Simulation summary

When CaRhCoP2 (I-4m2) (+1.5% biaxial strain in the (100) plane, other dimensions held) is calculated with DFT-PBEsol, the degree of spin polarisation around E_F is 18.94 %, the maximum atom-resolved spin moment is 0.557 μ_B and the direction-averaged in-plane stress σ_ip (positive for tension) is 4.070 GPa.

When coronene (C24H12) (at 2 GPa) is calculated with HSE06+D3, the distance from carbon to the furthest atom in its first coordination sphere is 1.416 Å and the volumetric strain is -10.64 %.

When Rh8Ge (I4/mmm) is calculated with PET-MAD-S 1.6 (machine-learned potential), the elastic stiffness constant C44 is 133.6 GPa, the Poisson's ratio (Voigt–Reuss–Hill average) is 0.314, the polycrystalline longitudinal elastic wave velocity v_l is 5.456 km/s, the speed of sound (shear waves, polycrystal) is 2.844 km/s and the elastic Debye temperature θ_D is 395.3 K.

We ran MACE-MPA-0 (machine-learned potential) on trigonal CsGeO6Br (P312, #149) and found that its heat of formation is -0.79 eV atom⁻¹.

Experiment gives Li2MoO4 (R-3) a volume of 13.49 Å³/atom (150 K, diffraction). When spinel dilithium molybdate is calculated with PBEsol+U, the volume per atom is 10.6 Å^3/atom.

When tetragonal AlPt12Cr3 (P4/mmm, #123) is calculated with optB88-vdW, the magnetization M is 0.48 μB per atom.

We ran DFT-HSE06 on monoclinic Mo2Nb4Si3Ge (Cm, #8) and found that its DOS near E_F (about ±0.4 eV) is 0.477 states/eV per atom.

When rhombohedral PdCo4Ni2 (R3m, #160) is calculated with MACE-MPA-0 (machine-learned potential) (remark: without LO-TO splitting), the highest Γ-point phonon frequency is 257 1/cm.

We ran HSE06+D3(BJ) on trigonal Sn2TaSSe5 (P3m1, #156) (remark: doubtful: it includes the strain energy of another functional's geometry) and found that its heat of formation is -0.55 eV atom⁻¹.

We ran r2SCAN+D3(BJ) on monoclinic divanadium pentasulfide (P21/m, #11) and found that its heat of formation is -0.70 eV atom⁻¹.

In the lab, CuAlS2 (I-42d) shows a band gap of 3.4 eV. We ran DFT-HSE06 on hexagonal copper aluminum sulfide (P63/mmc, #194) and found that its calculated E_g is 2.50 eV.

When monoclinic barium bismuthate (C2/m, #12) (+3% uniaxial strain along [001], other dimensions held) is calculated with PET-OMat-S (machine-learned potential), the total energy per atom referenced to zero strain is 8.736 meV per atom and the uniaxial stress (tension positive) is 5.340 GPa.